First-principles data

Ag1 As1 Cu2 S4 in I4̄2m by r2SCAN -> E_form -0.3 eV per atom
Zr4InB2S in P-6m2 by r2SCAN+D3(BJ)-ATM -> E_form -1.0 eV per atom
Cd1 La3 O1 in Pm3̄m, -1% uniaxial strain along [110] by optB88-vdW -> calculated bandgap energy 0.0 eV
HgZnS2 in R3m by MACE-MPA-0 (machine-learned potential) (remark: without LO-TO splitting) -> maximum zone-center phonon frequency (no LO-TO splitting) 306 1/cm
As1 F3 O4 Sn3 in R3 by LDA (remark: doubtful: it includes the strain energy of another functional's geometry) -> E_form -1.9 eV per atom
Bi1 Cr1 O3 in R3̄c by SCAN+rVV10 (remark: not the ground state) -> E_form -1.8 eV per atom
Ga1 In2 Sb3 in P3m1 by HSE12 -> volume 33 Å3/atom
Ba2 H5 Ir1 in I4mm by PBEsol -> compression modulus 39 GPa
Au1 In2 in Fm3̄m by LDA (remark: without LO-TO splitting) -> maximum zone-center phonon frequency (no LO-TO splitting) 139 1/cm
Mg2Zn3Se4Te in R3m by HSE06 -> calculated lowest direct band-gap energy E_dir 1.544 eV
wurtzite MgTe by r2SCAN+D3(BJ)-ATM (remark: without LO-TO splitting) -> maximum zone-center phonon frequency (no LO-TO splitting) 270 1/cm
Ir2 Pd1 Zr1 in P4/mmm by HSE12s -> Debye temperature (elastic) 411.0 K
B1 Co2 Ga2 La1 in P4/mmm, +1.12% shear strain between [100] and [001] by PBEsol -> magnetic moment per atom 0.2 μ_B/atom
H4 I1 N1 in Imm2, on the lattice of NH4At by HSE06+BSE -> electron–hole binding energy of the lowest direct excitonic state 0.698 eV
P2 Se5 in Fdd2 by r2SCAN -> average electronic part of the relative permittivity 5.147, direction-averaged n(0) 2.269
Pt2 S3 Te1 in P3m1 by rVV10 (remark: without LO-TO splitting) -> maximum zone-center phonon frequency (no LO-TO splitting) 304 1/cm
CsGaPH in P3m1 by LDA -> E_form -0.4 eV per atom
Mo3 Nb2 in R3̄m, at 6 GPa by LDA -> electronic DOS in a window of about ±0.2 eV centered on the Fermi energy 0.575 states/eV per atom
Au2 Pt1 Sc3 in P4/mmm by SevenNet-0 (machine-learned potential) -> stiffness matrix element C44 23.19 GPa, Voigt-Reuss-Hill Poisson ratio ν_VRH 0.444, longitudinal acoustic velocity (polycrystalline average) 3.460 km/s, polycrystalline shear wave velocity 1.097 km/s, Debye temperature (elastic) 138.6 K
Ga2 Se6 Zn3 in R3, -1% uniaxial strain along [0001] by PBEsol -> lowest q = 0 optical phonon frequency ν_opt (minus sign if imaginary) 51.26 1/cm
Si1 Ta1 in I4₁/amd by optB86b-vdW -> volume 15 Å3/atom
Au3 Ge1 Mg3 in R3̄m by HSE06 -> E_form -0.3 eV per atom
Sc2 Ti1 Zn3 in Cmmm by PBEsol+DMFT -> largest lasting magnetic moment of any d shell in the paramagnetic regime 0.673 μB, maximum short-time (τ = 0) d-shell moment 1.843 μB, QP mass enhancement 1.303
Fe1 Pd1 Pt1 Ta1 in I4̄m2, +2% biaxial strain in the (001) plane, other dimensions held by PBEsol -> lowest q = 0 optical phonon frequency ν_opt (minus sign if imaginary) 105.4 1/cm
Na2Bi2O2SSe in P4mm, +1.5% uniaxial strain along [001] by OFR2 -> volume 19 Å3/atom
9R-ZnS by SG4 -> lowest q = 0 optical phonon frequency ν_opt (minus sign if imaginary) 57.07 1/cm, average electronic part of the relative permittivity 5.981, direction-averaged n(0) 2.446, optical birefringence (extraordinary minus ordinary) 0.016 [observed: ZnS (phase not stated): electronic permittivity 5.13, refractive index 2.356 (298 K); ZnS (wurtzite, P63mc): size of the birefringence 0.02]
Hf1 Si1 Ti1 in Fmmm by HSE06 -> calculated bandgap energy 0.0 eV
Li3TaO4 in C2/m, -1% biaxial strain in the (001) plane by PBEsol -> calculated lowest direct band-gap energy E_dir 2.523 eV [observed: unstrained Li3TaO4 (alloy, Fm-3m): smallest direct gap 4.95 eV (diffuse reflectance)]
Na3WO3F3 in R3 by PBEsol -> average electronic part of the relative permittivity 2.489, direction-averaged n(0) 1.578, optical birefringence (extraordinary minus ordinary) -0.084
Cu6 In1 Li1 in P6̄m2 by PET-OMAD-S (machine-learned potential) (remark: without LO-TO splitting) -> maximum zone-center phonon frequency (no LO-TO splitting) 372 1/cm
Cl1 Lu1 Mo1 O4 in P1̄, +2% biaxial strain in the (001) plane by HSE06+BSE (remark: doubtful) -> electron–hole binding energy of the lowest direct excitonic state 0.900 eV, refractive index n at 589 nm with electron-hole interaction 2.063
Sr2SnO4 in P21/m, at 4 GPa by PBEsol (remark: without LO-TO splitting) -> maximum zone-center phonon frequency (no LO-TO splitting) 714 1/cm